[r²SCAN] tetragonal Ta2Ga [I4/mcm], (112)-oriented surface: E_vac − EF = 4.15 eV
[r²SCAN] KBi2CuS4 [Cmc21]: mean atomic volume = 24.9 Å3/atom [lab value: volume = 24.71 Å³/atom (diffraction)]
[r²SCAN+U] orthorhombic Th2TiO6 [P2_12_12_1]: mass per unit volume = 8.05 g/cm3, energy relative to the most stable decomposition products = 75 meV per atom
[r²SCAN+rVV10] monoclinic P4S4 [P2_1/c]: mass per unit volume = 2.27 g/cm3, energy relative to the most stable decomposition products = 23 meV per atom, energy of cohesion = 3.47 eV/atom [lab value: P4S4 (α, C2/c): density = 2.22 g/cm³ (290 K, monoclinic)]
[r²SCAN] Hf2Ga2Al [Fdd2]: mass per unit volume = 9.95 g/cm3, energy relative to the most stable decomposition products = -12 meV per atom, energy of cohesion = 4.97 eV/atom, density of states at the Fermi level = 0.48 per eV per atom
[GGA-PBEsol] Nd3Cu4Ge4 [Immm], (121) surface: surface energy = 1.27 J m⁻²
[r²SCAN+U] monoclinic ZnMo8O10 [Cc]: maximum local magnetic moment = 1.65 μB, net magnetization = 0.19 T, magnetic energy difference ΔE = E_other − EFM (lowest-energy other order) = -265 meV per magnetic atom
[GGA-PBEsol] Ta2Cu [I4/mcm]: mass per unit volume = 15.11 g/cm3, energy relative to the most stable decomposition products = 32 meV per atom, density of states at the Fermi level = 0.66 per eV per atom
[r²SCAN] trigonal CuSi35C36 [P3m1]: shear elastic modulus = 191 GPa, modulus of elasticity = 447 GPa
[r²SCAN] orthorhombic GdGa4 [Imma]: bulk modulus B = 74 GPa
[r²SCAN+rVV10] chalcopyrite AgGaTe2, (102)-oriented surface: surface energy = 0.43 J m⁻²
[r²SCAN] tetragonal ordered Hf0.2Zr0.8C [I4/mmm]: ΔEf = -1.02 eV/atom
[G0W0@r²SCAN] Y3AlO6 [Cmc21]: calculated G0W0 band gap = 6.74 eV
[r²SCAN] orthorhombic Sc6Ni5Ru [Cmmm], (100)-oriented surface (remark: on (100), S nearest to Sc, H to Ni, at a higher saddle than the lowest, with the bond at 1.45 Å): r2SCAN TS energy for H2S dissociation relative to the gas-phase molecule and clean surface = -0.49 eV
[r²SCAN] tetragonal LaTa2Ir2 [I4/mmm], (001)-oriented surface: surface energy = 1.64 J m⁻²
[r²SCAN] Fe4Ni5 [I4/mmm]: mean atomic volume = 11.2 Å3/atom